At the HSE06@PBE level, the (010) surface of Ga5P4As in Cm (5.8 Å film) shows an ionisation energy of 5.7 eV.
According to r2SCAN, palladium zirconium silicide (Pd4ZrSi) in P-6 has a mean atomic volume of 16 Å³ per atom.
According to LDA, the (110) face of β-brass (CuZn) (t_film = 10.5 Å) (remark: doubtful: it includes the strain energy of another functional's geometry) has a γ_surf of 1.9 J/m2.
According to LDA+SOC, the (0001) face of dhcp Pd in P63/mmc (t_film = 11.3 Å) has a computed E_gap of 0.0 eV. Experiment gives bulk Pd (Fm-3m) a band gap of 0 eV (a metal, no gap).
At the r2SCAN level, Se substituting for P (3-fold site) in Al5BN4P2 in P3m1 (1 in 8) shows an electronic density of states near the Fermi level (within about 0.4 eV) of 0.101 states/eV per atom.
According to PBE, V(In)⁰ (site 1 of 3) in In3Al3PAs5 in P3m1 (simulation box of 36 atoms) (remark: doubtful: the moment doesn't fit the electron count, so bands are partly filled on this k-mesh) has a M_tot per cell of 2.121 Bohr magnetons and a maximum site-projected spin moment of 0.236 Bohr magnetons.
According to PBEsol, the (001) face of bct In (t_film = 13.6 Å) has an electronic density of states near the Fermi level (within about 0.2 eV) of 0.433 states/eV per atom.
According to rev-vdW-DF2, Br(Se) (next to 3 Nb) in VNbSe2S2 in P3m1 (site fraction 1/8) has a length of lattice vector a of 3.365 Å, a unit-cell parameter c of 12.02 Å, a ⟨d⟩ from the doped site to its 3 NNs of 2.732 Å and a relative variation of the volume per atom of 1.375 %.
At the PBE level, the (11-20) surface of HfTaC2 in R-3m (6.4 Å film) shows a workfunction of 3.5 eV.
According to HSE06@PBE, the (010) surface of In2Ga2AlP5 in Cm (7.9 Å film) has an ionisation energy of 5.9 eV.
At the r2SCAN level, wurtzite MgTe in P63mc (under -0.5% of biaxial strain in the (0001) plane) shows a computed maximum bandgap in the neighbourhood of the Fermi energy of 3.060 eV and a computed E_LUMO − E_HOMO of 3.060 eV. Measurements on unstrained MgTe (β, wurtzite, P63mc) find a band gap of 3.49 eV (direct).
According to PBE+SOC, the (0001) surface of rhombohedral Sb in R-3m (11.0 Å film) has a computed E_gap of 0.0 eV. In the lab, bulk Sb (amorphous) shows a band gap of 0.1 eV.
At the LDA level, V(Sb)⁰ (site 2 of 5) in Al6Sb5As in Pm (24-atom host supercell, chemical potentials taken from the elemental phases) (remark: doubtful: it includes the strain energy of another functional's geometry) shows a defect formation enthalpy ΔHf of 3.8 eV.
At the optB88-vdW level, an ultrathin sheet of BN in P-6m2 (3-layer slab) shows a CBM depth below vacuum of 1.8 eV. Measurements on BN (cubic, F-43m) find an electron affinity of -0.3 eV.
At the PBE level, the (010) surface of PdNiSi2 in Pmc21 (5.9 Å film) shows a computed E_gap of 0.0 eV.
At the PBE+D3(BJ) level, Li(Mg)⁰ in Li-Mg compound Li2Mg in Cmcm (simulation box of 36 atoms) shows an electronic density of states near the Fermi level (within about 0.4 eV) of 0.489 states/eV per atom.
At the PBEsol level, the (001) face of E-phase TiNiSi (t_film = 10.4 Å) shows a workfunction of 4.0 eV.
According to PBE+D3, the (010) face of Al-Cu compound Al2Cu in Cmcm (t_film = 5.8 Å) has an electronic density of states near the Fermi level (within about 0.2 eV) of 0.479 states/eV per atom.
At the PBE level, the (010) surface of Cs2AgCuO2 in C2/m (5.9 Å film) shows a γ_surf of 0.2 J/m2.
According to PBEsol, CsMnP in P4/nmm has a length of lattice vector a of 3.809 Å, a unit-cell parameter c of 12.10 Å, a mass per unit volume of 4.140 g/cc, a mean NN distance of 2.652 Å and a shortest interatomic distance d_min of 2.261 Å. In the lab, it shows a = 4.304 Å (295 K, neutron powder diffraction).
At the PBE level, the (001) face of niobium iridium germanide (NbIrGe) in Pnma (t_film = 11.2 Å) shows an electronic density of states near the Fermi level (within about 0.2 eV) of 0.689 states/eV per atom.
At the rSCAN level, indium gallium aluminum phosphide (InGaAl2P4) in Pm (remark: doubtful: it includes the strain energy of another functional's geometry) shows a formation energy per atom of -0.6 eV/atom.
According to HSEsol, the (100) face of cadmium zinc sulfide (Cd2ZnS3) in I-4m2 (t_film = 8.1 Å) has a computed E_gap of 2.7 eV.
At the optB88-vdW level, V(Bi)⁰ in Bi2O2S in Fmmm (simulation box of 25 atoms) (remark: doubtful: the moment doesn't fit the electron count, so bands are partly filled on this k-mesh) shows a M_tot per cell of 0.605 Bohr magnetons and a maximum site-projected spin moment of 0.068 Bohr magnetons.
At the rev-vdW-DF2 level, an ultrathin sheet of Sn2SSe3 in P21/m (2-layer slab) (remark: doubtful) shows a me* of 0.33 m_e.
According to MACE-MPA-0 (machine-learned potential), YSc4N5 in I4/m has a polycrystalline shear modulus in the Voigt-Reuss-Hill approximation of 147.1 GPa, an E_Hill of 345.7 GPa, an elastic stiffness constant C11 of 365.9 GPa, an elastic stiffness constant C12 of 79.14 GPa, an elastic stiffness constant C13 of 88.34 GPa and an elastic stiffness constant C33 of 352.9 GPa.
At the LDA level, the (11-20) face of AlB2-type HfB2 (t_film = 9.4 Å) shows a workfunction of 4.6 eV. Experimentally, HfB2 (P6/mmm) has a work function of 3.85 eV.
At the PBE level, the (0001) face of hcp Rh in P63/mmc (t_film = 19.5 Å) (remark: doubtful: it includes the strain energy of another functional's geometry) shows a γ_surf of 2.0 J/m2.
At the HSE06 level, Y3C2Br in P-3m1 shows a computed E_gap of 0.8 eV.
At the LDA level, vanadium manganese oxide (VMnO3) in R32 (remark: doubtful: it includes the strain energy of another functional's geometry) shows a formation energy per atom of -2.3 eV/atom.
At the PBEsol level, the W-Re compound W6Re in C2/m shows a bulk elastic modulus of 332 GPa.
According to PBE+D3(BJ), O substituting for N (site 2 of 2) in beta-Si3N4 in P63/m (1 in 16) (remark: doubtful) has a M_tot per cell of 0.107 Bohr magnetons and a maximum site-projected spin moment of 0.010 Bohr magnetons.